DFT results

WMo3C4 (space group P63/mmc) / PET-OMAD-S (machine-learned potential) / mean atomic volume 10.3 Å³/atom
Cd$_2$HgSTe$_2$ (space group Imm2, orthorhombic), +1.6% uniaxial deformation along [001], cell otherwise fixed / HSE06 / calculated minimum direct band gap 0.591 eV
ordered Si$_{0.5}$Ge$_{0.5}$ (space group Pmma, orthorhombic), -2.4% uniaxial deformation along [001], cell otherwise fixed / GFN1-xTB (tight binding) / frequency of the lowest Γ-point optical mode (negative values denote imaginary frequencies) 71.47 cm-1
HfTiO4 (space group Pc) / r2SCAN / mean atomic volume 10.7 Å³/atom
Mg$_2$CdCaSe$_4$ (space group Cm, monoclinic) / PBEsol (remark: doubtful) / orientationally averaged effective hole mass (harmonic average) 1.500 m_0
HfRu$_2$MoO$_8$ (space group P2/m, monoclinic) / LDA / electronic density of states near the Fermi level (within about 0.4 eV) 0.709 states/eV per atom
ordered W$_{0.6}$Mo$_{0.4}$Si$_2$ (space group C2/m, monoclinic) / PET-OMAD-S (machine-learned potential) / frequency of the lowest Γ-point optical mode (negative values denote imaginary frequencies) 91.52 cm-1
ordered W$_{0.75}$Mo$_{0.25}$O$_3$ (space group Pmm2, orthorhombic) / WC / formation energy from the elements -2.24 eV atom⁻¹
ordered ZnSn$_{0.25}$Ge$_{0.25}$Si$_{0.5}$N$_2$ (space group P1, triclinic), -2% [100] uniaxial strain / PBE / orientationally averaged effective hole mass (harmonic average) 0.670 m_0 / strain energy 4.556 meV atom⁻¹ / longitudinal stress in uniaxial tension (+) or compression (−) -6.098 GPa
RuCo$_2$PtSi$_8$ (space group R3m, rhombohedral) / LDA / electronic density of states near the Fermi level (within about 0.4 eV) 0.348 states/eV per atom
ordered Mg$_{0.25}$Cd$_{0.25}$Zn$_{0.5}$O (space group P3m1, trigonal), under biaxial strain of +1.5% in the (0001) plane / r2SCAN / mean atomic volume 13.1 Å³/atom
half-Heusler ErNiSb / PBEsol / D$_{calc}$ 9.427 g/cc / average nearest-neighbour interatomic distance 2.709 Å / cell parameter a 6.257 Å / mean bond length between the Er site and its 4 nearest neighbours 2.709 Å [experimental value: a = 6.267 Å (polycrystal, powder X-ray diffraction)]
Mg$_3$Ni$_3$As$_4$ (space group P$\bar{4}$3m, cubic) / MS2 (remark: doubtful: it includes the strain energy of another functional's geometry) / formation energy from the elements -0.26 eV atom⁻¹
Ca$_2$Ag$_3$Ga$_3$ (space group Pm, monoclinic), under biaxial strain of +3% in the (010) plane / LDA / electronic density of states near the Fermi level (within about 0.2 eV) 0.503 states/eV per atom
ordered Zr$_{0.25}$Ti$_{0.75}$N (space group C2/m, monoclinic) / TPSS / electronic density of states near the Fermi level (within about 0.2 eV) 0.410 states/eV per atom
ordered Ta$_{0.5}$Nb$_{0.5}$OS (space group Cm, monoclinic), under biaxial strain of +1.6% in the (100) plane / PBE+D3(BJ) / longest Ta bond length in the first coordination shell 2.137 Å / out-of-plane strain normal to (100) -0.764 %
Fe2RhCo (space group Cmcm) / PBE / electronic density of states near the Fermi level (within about 0.2 eV) 0.913 states/eV per atom / spin polarization around the Fermi energy -72.52 % / largest atomic spin magnetic moment 2.953 μB
InB$_6$N$_7$ (space group Fmm2, orthorhombic) / PET-OMat-S+D3(BJ) (machine-learned potential) / formation energy from the elements -0.90 eV atom⁻¹
ordered Ba$_{0.5}$Ca$_{0.5}$ZrO$_3$ (space group Amm2, orthorhombic) / SevenNet-0 (machine-learned potential) / mean atomic volume 15.1 Å³/atom
CsKPtF$_6$ (space group F$\bar{4}$3m, cubic) / SCAN / mean atomic volume 17.5 Å³/atom
Ta3VO10 (space group Pm), -0.75% biaxial strain in the (100) plane / r2SCANh / calculated band gap E$_g$ 2.71 eV
Ga3AlP4 (space group Cm), -1% biaxial strain in the (010) plane / SevenNet-0 (machine-learned potential) / mean atomic volume 20.7 Å³/atom
ordered Sc$_{0.5}$Ga$_{0.5}$N (space group Pna2$_1$, orthorhombic) / PBEsol / mean atomic volume 12.6 Å³/atom
Ga$_2$AlAs$_3$ (space group P3m1, trigonal), (0001) biaxial strain, ε$_∥$ = +3%, ε$_⊥$ = 0 / GFN1-xTB (tight binding) (remark: without LO-TO splitting) / ω$_{max}$(Γ) 309 cm-1
ordered LiCd$_{0.5}$Zn$_{0.5}$F$_3$ (space group R3, rhombohedral), +0.8% [11$\bar{2}$0] uniaxial strain / PBEsol / mean atomic volume 11.1 Å³/atom
KSb$_2$ (space group Fd$\bar{3}$m, cubic), same cell size and shape as KBi$_2$ / LDA+SOC (remark: doubtful) / electronic density of states near the Fermi level (within about 0.2 eV) 0.730 states/eV per atom
SnPt$_2$Se$_6$, two-dimensional (2D) nanosheet / PBEsol / ionisation energy 5.43 eV
MoS$_2$ (molybdenum disulphide), two-dimensional (2D) nanosheet, ε$_{biax}$ = +1.5% in plane / PBEsol / average nearest-neighbour interatomic distance 2.402 Å / out-of-plane distance between the outermost atoms 3.087 Å / shortest S–neighbor distance in the first coordination shell 2.402 Å / longest S bond length in the first coordination shell 2.402 Å
W$_2$MoVS$_8$ (space group Pmm2, orthorhombic), -1% [001] uniaxial strain / vdW-DF-C09 / electronic density of states near the Fermi level (within about 0.4 eV) 0.241 states/eV per atom
Ba$_2$ZrSnO$_6$ (space group Fm$\bar{3}$m, cubic) / PBEsol / formation energy from the elements -2.87 eV atom⁻¹
Al$_3$BN$_4$ (space group P$\bar{4}$3m, cubic) / PBEsol / calculated band gap E$_g$ 3.23 eV
cubic zinc sulphide, under biaxial strain of +2.4% in the (001) plane / GW (G0W0@PBE) / calculated band gap E$_g$ 3.13 eV [experimental value: unstrained ZnS (sphalerite, F-43m): band gap 3.67 eV]